First-principles data

wurtzite ZnO in P63mc, +1.6% biaxial strain in the (11-20) plane
functional: HSE
computed band gap: 2.24 eV
experiment: unstrained ZnO (P63mc): band gap 3.37 eV (powder, 10 K, photoluminescence)

zircon (ZrSiO₄), +4.5% biaxial strain in (110), no Poisson relaxation
functional: r²SCAN
ΔE vs. the undeformed cell: 67.78 meV per atom
direction-averaged in-plane stress σ_ip (positive for tension): 20.07 GPa

Rb₂K₃AgO₂Te in #25, (100) in-plane biaxial strain of +1%
functional: GGA-PBEsol
lowest zone-centre optic mode frequency (negative when imaginary): 50.56 cm-1
mean electronic dielectric constant ε_∞: 3.472
orientationally averaged refractive index in the long-wavelength limit: 1.863

Rh₂PdZn₃ in #123
functional: r²SCAN
cell parameter a: 3.002 Å
lattice parameter c: 8.977 Å
ρ: 10.44 g/cm³
mean nearest-neighbour (NN) spacing: 2.582 Å
minimum distance from Pd to its nearest neighbors: 2.631 Å
distance from Pd to its farthest first-shell neighbor: 2.631 Å

NaZnCl₃ in #148
functional: DFT-LDA
bulk modulus B_0: 41 GPa

Ti₃N₄ in #166
functional: vdW-DF-cx
remark: doubtful: it includes the strain energy of another functional's geometry
heat of formation: -1.48 eV/atom

zinc-blende SiGe in #216, applied [001]–[110] shear of +1.2%
functional: rSCAN
computed band gap: 0.71 eV
experiment: Si0.5Ge0.5 (alloy, amorphous): optical gap 1.45 eV (film, hydrogenated a-Si,Ge:H, about 50 at.% Ge, glow discharge, Tauc plot)

WCoCu in #44
functional: PET-OMat-S (machine-learned potential)
lowest zone-centre optic mode frequency (negative when imaginary): 131.2 cm-1

CsK3Au2Bi2 in Pm
functional: GGA-PBEsol
lowest zone-centre optic mode frequency (negative when imaginary): 22.56 cm-1

CuAl₂O₄ spinel
functional: PBEsol+D3
DOS within ~0.4 eV of E_F: 0.490 states/eV per atom
spin polarization around the Fermi energy: -67.74 %
largest local magnetic moment (spin contribution): 0.629 μ_B

Hf₃ZrIr₄As₄ in #215
functional: HSE
computed band gap: 0.47 eV

SnGeSSe₃ in #156
functional: PET-OMat-S+D3(BJ) (machine-learned potential)
G_H: 19.43 GPa
VRH Young's modulus: 50.53 GPa
elastic stiffness constant C11: 112.0 GPa
elastic stiffness constant C12: 43.96 GPa
elastic stiffness constant C13: 16.45 GPa
elastic stiffness constant C33: 47.79 GPa

ZnHfS₂O in #9
functional: PBEsol+U
electron effective mass: 0.67 m_e

MgHgS₂ in #31
functional: HISS
remark: without LO-TO splitting
top zone-centre optical mode: 379 cm-1

CsClF₂ in #166
functional: MS1
cell volume per atom: 31.1 A^3/atom

BaAgBi in #187
functional: HSE
DOS within ~0.2 eV of E_F: 0.018 states/eV per atom

Al₃BP₃As in #25, +1.5% biaxial strain in (001), no Poisson relaxation
functional: GGA-PBEsol
ΔE vs. the undeformed cell: 5.190 meV per atom
direction-averaged in-plane stress σ_ip (positive for tension): 2.910 GPa

CoNi₃Ga₄Ge₄ in #121, -1.2% axial strain in the [110] direction
functional: r2SCAN+rVV10
DOS within ~0.4 eV of E_F: 0.449 states/eV per atom
ΔE vs. the undeformed cell: 1.187 meV per atom
uniaxial stress (tension positive): -2.111 GPa

CrB-type CaSi in Cmcm, -1% uniaxial strain along [100]
functional: GGA-PBEsol
lowest zone-centre optic mode frequency (negative when imaginary): 154.2 cm-1
electron-phonon interaction constant lambda: 0.253
mean free path of electrons at 300 K: 8.955 nm

Fe₄Ga₄SiGe in #12
functional: r²SCAN
remark: not the ground state
DOS within ~0.4 eV of E_F: 0.559 states/eV per atom
spin polarization around the Fermi energy: -47.27 %
highest Γ-point phonon frequency of the simulation cell: 354.8 cm-1
largest local magnetic moment (spin contribution): 2.219 μ_B

In₂AlBP₄ in #38
functional: PET-OMat-S (machine-learned potential)
heat of formation: -0.14 eV/atom

CsRbV2N4 in F-43m
functional: GGA-PBEsol
electron effective mass: 0.21 m_e

InHf₄N₄ in #87
functional: optB88-vdW
heat of formation: -1.44 eV/atom

Cs2SrCl4 in I4/mmm
functional: GGA-PBEsol
heat of formation: -2.26 eV/atom

Rb₂NaP in #194
functional: DFT-LDA
computed band gap: 0.36 eV

Pd₂ZnAl in #123, in the Pd₂AuAl lattice
functional: HSE
DOS within ~0.2 eV of E_F: 0.365 states/eV per atom
average electron speed at the Fermi level: 7.246 10⁵ m/s

spinel MgGa₂O₄ in #227
functional: GGA-PBEsol
heat of formation: -2.21 eV/atom

LuZrTi₄Co₆ in #139
functional: PET-OMat-S (machine-learned potential)
G_H: 45.57 GPa
VRH Young's modulus: 123.6 GPa
elastic stiffness constant C11: 214.4 GPa
elastic stiffness constant C12: 113.0 GPa
elastic stiffness constant C13: 99.26 GPa
elastic stiffness constant C33: 242.6 GPa

CsTl₂NbSe₄ in #121
functional: r²SCAN
hole effective mass (harmonic mean over directions): 0.615 m_e

CsAcF₄ in #123, +2% axial strain in the [001] direction
functional: SevenNet-l3i5 (machine-learned potential)
cell volume per atom: 21.8 A^3/atom

Ca₄TeO₃ in #221
functional: PET-MAD-S 1.6 (machine-learned potential)
remark: doubtful: the cell and its end members may not have kept one structure
ΔH_mix relative to CaO (Fm3̄m) and CaTe (Fm3̄m): 704.1 meV per atom

CaCdCu₄O₆ in #25, (100) in-plane biaxial strain of -1.5%
functional: r²SCAN
cell volume per atom: 11.7 A^3/atom